Computed values

Y3Ru (space group Pnma), (001) in-plane biaxial strain of -3%; DFT (PBEsol); lattice parameter a 7.012 Å; lattice parameter b 8.798 Å; length of lattice vector c 6.438 Å; ρ 6.151 g/cm^3; mean nearest-neighbour (NN) spacing 2.709 Å; minimum distance from Y to its nearest neighbors 2.650 Å [measured: Y3Ru (Pnma): a = 7.325, b = 9.256, c = 6.337 Å (single crystal, single-crystal X-ray diffraction, on the paper's own axes)]
HfCoGa5 (space group P4/mmm), (001) in-plane biaxial strain of -0.5%; DFT (PBE); lattice parameter a 4.133 Å; length of lattice vector c 6.656 Å; ρ 8.560 g/cm^3; mean nearest-neighbour (NN) spacing 2.573 Å; minimum distance from Co to its nearest neighbors 2.446 Å; longest Co bond length in the first coordination shell 2.446 Å
LaPd3Se4 (space group Pm-3n); DFT (PBE); lattice parameter a 7.125 Å; ρ 7.108 g/cm^3; mean nearest-neighbour (NN) spacing 2.590 Å; minimum distance from Se to its nearest neighbors 2.519 Å; longest Se bond length in the first coordination shell 2.519 Å
NbTiV2Si4 (space group Pmmm); DFT (PBEsol); lattice parameter a 3.411 Å; lattice parameter b 4.302 Å; length of lattice vector c 7.461 Å; ρ 5.383 g/cm^3; mean nearest-neighbour (NN) spacing 2.494 Å; minimum distance from Nb to its nearest neighbors 2.605 Å
ZrSe2 (space group P-3m1), at 2 GPa; PBE+D3(BJ); lattice parameter a 3.686 Å; length of lattice vector c 5.866 Å; ρ 5.994 g/cm^3; mean nearest-neighbour (NN) spacing 2.667 Å; mean distance between the zirconium site and the 6 closest atoms 2.667 Å [measured: ZrSe2 (P-3m1) at ambient pressure: a = 3.771, c = 6.129 Å, density 5.47 g/cm³]
Hf2ZrTiO8 (space group I-42m); DFT (r2SCAN); lattice parameter a 5.010 Å; length of lattice vector c 10.41 Å; ρ 7.932 g/cm^3; mean nearest-neighbour (NN) spacing 1.972 Å; minimum distance from Ti to its nearest neighbors 1.856 Å; longest Ti bond length in the first coordination shell 1.856 Å
HfZrN2 (space group P4/mmm); DFT (PBEsol); lattice parameter a 3.201 Å; length of lattice vector c 4.522 Å; ρ 10.67 g/cm^3; mean nearest-neighbour (NN) spacing 2.261 Å; minimum distance from N to its nearest neighbors 2.261 Å; longest N bond length in the first coordination shell 2.263 Å
Sn5Ge7 (space group Cm); DFT (PBEsol); lattice parameter a 15.78 Å; lattice parameter b 4.237 Å; length of lattice vector c 10.26 Å; ρ 5.541 g/cm^3; mean nearest-neighbour (NN) spacing 2.570 Å; β angle of the conventional unit cell 105.7 °
Ti2NbAlC2 (space group P3m1), under 6 GPa; DFT (PBE); lattice parameter a 3.076 Å; length of lattice vector c 18.48 Å; ρ 5.258 g/cm^3; mean nearest-neighbour (NN) spacing 2.230 Å; minimum distance from Al to its nearest neighbors 2.820 Å; longest Al bond length in the first coordination shell 3.076 Å
La2FeAlO6 (space group P4/mmm), at 3 GPa; DFT (PBEsol); lattice parameter a 3.762 Å; length of lattice vector c 7.583 Å; ρ 7.067 g/cm^3; mean nearest-neighbour (NN) spacing 2.034 Å; mean distance between the iron site and the 6 closest atoms 1.894 Å
Mg3ZnO4 (space group Imm2); DFT (PBE); lattice parameter a 3.514 Å; lattice parameter b 8.591 Å; length of lattice vector c 6.071 Å; ρ 3.665 g/cm^3; mean nearest-neighbour (NN) spacing 2.024 Å; minimum distance from Mg to its nearest neighbors 2.015 Å
SnGeTeSe (space group Cm); DFT (PBE); lattice parameter a 7.710 Å; lattice parameter b 4.250 Å; length of lattice vector c 14.14 Å; ρ 5.817 g/cm^3; mean nearest-neighbour (NN) spacing 2.808 Å; β angle of the conventional unit cell 101.4 °
FeNiO2 (space group P4/mmm); DFT (PBE); lattice parameter a 3.051 Å; length of lattice vector c 4.211 Å; ρ 6.207 g/cm^3; mean nearest-neighbour (NN) spacing 2.106 Å; minimum distance from Fe to its nearest neighbors 2.106 Å; longest Fe bond length in the first coordination shell 2.157 Å
HInO2 (space group Pmn21), under 10 GPa; DFT (PBE); lattice parameter a 3.258 Å; lattice parameter b 4.500 Å; ρ 6.385 g/cm^3; mean nearest-neighbour (NN) spacing 1.421 Å; mean distance between the indium site and the 6 closest atoms 2.167 Å [measured: HInO2 (Pmn21): a = 3.27, b = 4.56, c = 5.26 Å (diffraction, on the paper's own axes); HInO2 (Pmn21) at ambient pressure: density 6.25 g/cm³ (X-ray density)]
LiLa2RuO6 (space group P21/c), (100) in-plane biaxial strain of +0.75%; DFT (PBE) (remark: not the ground state); lattice parameter a 5.552 Å; lattice parameter b 5.820 Å; length of lattice vector c 9.687 Å; ρ 6.278 g/cm^3; mean nearest-neighbour (NN) spacing 2.076 Å; minimum distance from Ru to its nearest neighbors 1.972 Å [measured: LiLa2RuO6 (P21/c): a = 5.553, b = 5.601 Å (295 K, powder X-ray diffraction, on the paper's own axes)]
Cd3S2Se (space group P3m1), (0001) in-plane biaxial strain of -1%; DFT (PBE); lattice parameter a 4.213 Å; length of lattice vector c 10.53 Å; ρ 4.929 g/cm^3; mean nearest-neighbour (NN) spacing 2.579 Å; minimum distance from S to its nearest neighbors 2.560 Å; longest S bond length in the first coordination shell 2.576 Å
InGaN2 (space group R3m); DFT (PBE); lattice parameter a 3.394 Å; length of lattice vector c 16.73 Å; ρ 6.343 g/cm^3; mean nearest-neighbour (NN) spacing 2.017 Å
Ru3Sb4 (space group C2/m); DFT (PBEsol); lattice parameter a 12.46 Å; lattice parameter b 4.102 Å; length of lattice vector c 5.538 Å; ρ 9.591 g/cm^3; mean nearest-neighbour (NN) spacing 2.631 Å; β angle of the conventional unit cell 104.9 °
GeSiO4 (space group P21), (001) in-plane biaxial strain of +2%; DFT (LDA); lattice parameter a 4.991 Å; lattice parameter b 5.018 Å; length of lattice vector c 6.879 Å; ρ 3.175 g/cm^3; mean nearest-neighbour (NN) spacing 1.657 Å; minimum distance from O to its nearest neighbors 1.612 Å
ScInAlN3 (space group Imm2), -0.5% uniaxial strain along [100]; DFT (PBE); lattice parameter a 3.111 Å; lattice parameter b 4.539 Å; length of lattice vector c 9.402 Å; ρ 5.722 g/cm^3; mean nearest-neighbour (NN) spacing 2.135 Å; minimum distance from Sc to its nearest neighbors 2.150 Å
Ge2Si (space group P3m1), uniaxially strained by +2% along [11-20]; DFT (r2SCAN); lattice parameter a 3.940 Å; length of lattice vector c 19.47 Å; ρ 4.346 g/cm^3; mean nearest-neighbour (NN) spacing 2.413 Å; minimum distance from Si to its nearest neighbors 2.391 Å; longest Si bond length in the first coordination shell 2.429 Å
PdRuSi2 (space group P21/m); DFT (PBE); lattice parameter a 5.644 Å; lattice parameter b 3.122 Å; length of lattice vector c 6.478 Å; ρ 7.671 g/cm^3; mean nearest-neighbour (NN) spacing 2.436 Å; β angle of the conventional unit cell 90.47 °
CrCl3, sheet; DFT (PBEsol); lattice parameter a 5.924 Å; mean nearest-neighbour (NN) spacing 2.323 Å; thickness between the outermost atoms 2.642 Å; minimum distance from Cl to its nearest neighbors 2.323 Å; longest Cl bond length in the first coordination shell 2.323 Å
CoPd2Ni (space group P4/mmm), (110) in-plane biaxial strain of +1.5%; DFT (PBE); lattice parameter a 3.829 Å; length of lattice vector c 3.690 Å; ρ 10.15 g/cm^3; mean nearest-neighbour (NN) spacing 2.659 Å; minimum distance from Co to its nearest neighbors 2.659 Å; longest Co bond length in the first coordination shell 2.743 Å